First-principles data

Calculations on NaTlBaO$_3$ (Cmcm, orthorhombic) with DFT-r2SCAN yield a formation enthalpy of -1.59 eV/atom.

With r²SCAN+rVV10, we obtain for SrGaAlTe$_4$ (I222, orthorhombic) an average volume per atom of 32.8 A^3/atom.

With r²SCAN+rVV10, we obtain for Rb$_2$Hf$_3$Te$_6$ (C2/m, monoclinic) a net magnetization of 0.00 Bohr magnetons per atom.

With DFT-r2SCAN, we obtain for willemite-type zinc orthogermanate(21$\bar{3}$1) an ionisation energy of 6.79 eV.

With r²SCAN+rVV10, we obtain for ZnSiSb$_2$ (I$\bar{4}$2d, tetragonal) a ρ of 5.16 g/cm^3, a decomposition energy (negative if stable) of 40 meV/atom and a crystal binding energy relative to isolated atoms of 3.02 eV/atom.

With DFT-r2SCAN, we obtain for Ni$_8$ZnSi$_2$ (Immm, orthorhombic) a shear modulus G of 80 GPa and a tensile modulus of 211 GPa.

Calculations on anti-ThCr2Si2-type Ce$_2$BiO$_2$(102) (I4/mmm, tetragonal) with r²SCAN+rVV10 yield a surface energy σ of 0.93 J m⁻².

Calculations on the (001) surface of Fe5Ga2Si (P4/mmm) with DFT-r2SCAN yield a workfunction of 4.37 eV.

With DFT-r2SCAN, we obtain for LaNd$_{63}$ (Fm$\bar{3}$m, cubic) a ρ of 6.74 g/cm^3, a decomposition energy (negative if stable) of 13 meV/atom and a density of states at the Fermi energy of 1.33 per eV per atom.

Calculations on GdHBrF (R-3m) with DFT-HSE06 yield a calculated lowest direct bandgap of 5.43 eV.

Calculations on Sr$_3$Al$_2$As$_4$ (C2/c, monoclinic) with DD-r²SCANH with spin-orbit coupling yield a minimum direct energy gap less the fundamental gap with the dielectric-dependent hybrid DD-r²SCANH of 0.00 eV.

Calculations on Gd$_{12}$Al$_{20}$O$_{47}$S (P1, triclinic) with DFT-r2SCAN (remark: the magnetic order is undecided) yield a net magnetization of 0.17 Bohr magnetons per atom.

Measurements on BaZn2As2 (tetragonal ThCr2Si2-type (beta), I4/mmm) find a band gap of 0.23 eV (ceramic, four-probe dc conductivity). Calculations on alpha-BaZn2As2 (Pnma) with QSGW with the vertex yield a QP energy gap at the vertex-corrected QSGW level of 1.09 eV and an E$_g$^dir (QSGW + vertex) of 1.09 eV.

With DFT-HSE06, we obtain for a neutral oxygen vacancy defect in 2H delafossite copper(I) aluminate (O-rich) a defect formation enthalpy ΔH$_f$ of 5.84 eV.

Calculations on PrMg$_2$Ni$_7$Al$_2$ (R$\bar{3}$m, rhombohedral) with DFT-r2SCAN yield an average volume per atom of 14.1 A^3/atom.

Calculations on CuAg (P4/mmm) with DFT-r2SCAN yield a formation enthalpy of 0.12 eV/atom.

Calculations on MgTiN$_2$ (R$\bar{3}$m, rhombohedral) with DD-r²SCANH yield a calculated band gap of 1.24 eV.

Calculations on Ti$_{24}$Al$_8$C$_{32}$N (Cm, monoclinic) (no spin) with DFT-r2SCAN yield a ρ of 4.51 g/cm^3, a crystal binding energy relative to isolated atoms of 6.57 eV/atom and a density of states at the Fermi energy of 0.177 per eV per atom.

Experimentally, NbO (Pm-3m) has a cohesive energy of 7.3 eV per atom (heat of atomization of crystalline solid). Experimentally, NbO (cubic, Pm-3m) has a density of 7.3 g/cm³ (theoretical density). With DFT-r2SCAN, we obtain for niobium(II) oxide (Pm$\bar{3}$m, cubic) (no spin) a ρ of 7.23 g/cm^3, a crystal binding energy relative to isolated atoms of 6.85 eV/atom and a density of states at the Fermi energy of 0.346 per eV per atom.

With DFT-HSE06, we obtain for orthorhombic bismuth metasilicate (Cmc2$_1$, orthorhombic) a calculated lowest direct bandgap of 4.02 eV and a calculated SOC-corrected band gap of 3.67 eV.

Calculations on LaPdIn$_4$(100) (Cmcm, orthorhombic) with DFT-r2SCAN yield a workfunction of 3.97 eV.

Calculations on CeNiC$_2$ (Amm2, orthorhombic) with DFT-r2SCAN yield a formation enthalpy of -0.34 eV/atom.

With r²SCAN+rVV10, we obtain for Nb$_3$Te$_2$ (I4/mmm, tetragonal) a shear modulus G of 32 GPa and a tensile modulus of 84 GPa.

With DFT-HSE06, we obtain for Y$_{16}$HfZr$_{15}$O$_{56}$ (R$\bar{3}$m, rhombohedral) a calculated SOC-corrected band gap of 4.43 eV.